First-principles data

CsCl-type RhIn, Cu_In, substituted fraction x = 1/16 by N12 -> DOS within ~0.4 eV of EF 0.430 states/eV per atom
HfNb5C4 [C2/m, no. 12] by DFT-PBEsol -> B0 239 GPa
GaS [Cm, no. 8] by DFT (LDA) -> average volume per atom 20.7 Å^3/atom [experiment: GaS (P63/mmc): volume 21.57 Å³/atom (diffraction)]
Ti2MoSb [P4/mmm, no. 123], Ag_Ti, substituted fraction x = 1/16 by AM05 -> DOS within ~0.4 eV of EF 0.728 states/eV per atom
CsCaMnCl6(100) surface [C2, no. 5], 6.9 Å thick film by HSE12 -> ionization energy 8.33 eV
Ti5Pd3 [P4/mmm, no. 123] by DFT-PBEsol -> C33 210.2 GPa, C44 88.52 GPa, Poisson's ratio (Hill) 0.331, longitudinal wave velocity of the polycrystalline aggregate 5.646 km/s, transverse wave speed cT in a polycrystalline solid 2.838 km/s, elastic Debye temperature θD 380.5 K
Ru3CuAl6 [Amm2], (010) surface, 8.7 Å film by DFT-r2SCAN -> DOS within ~0.2 eV of EF 0.385 states/eV per atom
GaAlAsSb(010) surface [Pmm2, no. 25], 18.8 Å thick film by DFT-HSE06 -> theoretical energy band gap 1.13 eV
Ti4WGe3 [C2/c, no. 15], neutral v_Ge (next to 2 Ge and 8 Ti), 32-site supercell by DFT-r2SCAN -> mean outward displacement of first-shell atoms from the defect site -0.038 Å, maximum host-atom displacement 0.116 Å
AgCuIn2Te4 [I-42m, no. 121] by PET-OMat-S (machine-learned potential) -> C44 22.21 GPa, Poisson's ratio (Hill) 0.329, longitudinal wave velocity of the polycrystalline aggregate 3.245 km/s, transverse wave speed cT in a polycrystalline solid 1.639 km/s, elastic Debye temperature θD 170.5 K
V9W [P21/m], (100) surface, 14.0 Å film by r²SCAN+SOC (remark: doubtful: it includes the strain energy of another functional's geometry) -> surface energy per unit area 3.12 J m-2
Ir2PtCuAl8 [P422, no. 89], neutral v_Ir (next to 8 Al and 2 Cu), 24-site supercell, all Δμ = 0 relative to the elemental phases by DFT (LDA) (remark: doubtful: it includes the strain energy of another functional's geometry) -> ΔEf 2.84 eV